Relaxed structures from a DFT study of Mo on Ce's site in CeO2 (Fm-3m)

They can include metastable forms and reference structures, such as a clean host or a free molecule. Learned potentials proposed many of the starting structures, and made any amorphous part.

A periodic cell (Ce19MoO40, charge +3, atomic moments summing to 0.9 μB), relaxed in r2SCAN with forces of up to 0.20 eV/Å left:
60
Lattice="-2.7188 5.4377 8.1565 8.1565 5.4377 2.7188 -8.1565 5.4377 -2.7188" pbc="T T T"
O -7.067 6.625 -1.448
O -4.176 4.105 -1.346
O -4.176 6.821 -1.318
Mo -0.325 0.384 -0.075
Ce -2.859 2.848 0.003
Ce -0.029 5.417 0.001
Ce -5.518 5.45 0.014
Ce -2.747 8.116 0.004
O -1.388 4.111 1.345
O -6.813 6.799 1.318
O -0.737 9.867 1.296
O 1.391 3.998 1.357
O -4.132 4.124 1.41
O 1.345 6.711 1.36
O -4.087 6.816 1.368
O -1.389 6.89 1.406
O 1.388 9.399 1.368
O -3.905 9.529 1.355
Ce 0.004 2.728 2.71
Ce 2.751 5.441 2.717
Ce -5.43 8.153 2.719
Ce -2.732 5.455 2.756
Ce 0.038 8.089 2.772
Ce -2.756 10.912 2.764
O 6.753 6.807 3.883
O -9.345 9.26 3.916
O -1.357 4.078 4.013
O -1.412 9.499 4.017
O -1.383 12.243 4.012
O 1.408 4.056 4.068
O -4.097 6.807 4.119
O 1.377 6.754 4.084
O 4.072 6.833 4.097
O -6.733 9.503 4.085
O -4.076 9.533 4.068
O 1.328 9.489 4.096
O -4.109 12.219 4.086
O -1.35 6.789 4.184
Ce 0.005 5.33 5.439
Ce -2.756 8.196 5.386
Ce -0.019 10.83 5.412
Ce -5.488 10.889 5.431
Ce -2.67 13.592 5.433
Ce 2.69 8.146 5.467
O 1.233 6.794 6.811
O -1.386 9.348 6.77
O 1.324 9.509 6.814
O -4.142 9.596 6.772
O -1.41 12.073 6.768
O 1.347 12.199 6.753
O -4.135 12.369 6.812
O -4.114 6.905 6.903
O 4.053 9.509 6.899
O -1.673 6.445 6.976
Ce 2.678 10.883 8.129
Ce -0.015 13.525 8.083
Ce -0.021 8.133 8.171
O 1.443 9.49 9.499
O 1.354 12.232 9.494
O 4.339 9.892 9.728
